Computed values

- Zn₂MgO₃ (P3m1), uniaxial [112̄0] strain of -1.2%: evGW0@r²SCAN theoretical min. direct gap 3.437 eV [experiment: Zn2MgO3 (alloy, P63mc): band gap 3.99 eV (film, optical transmission)]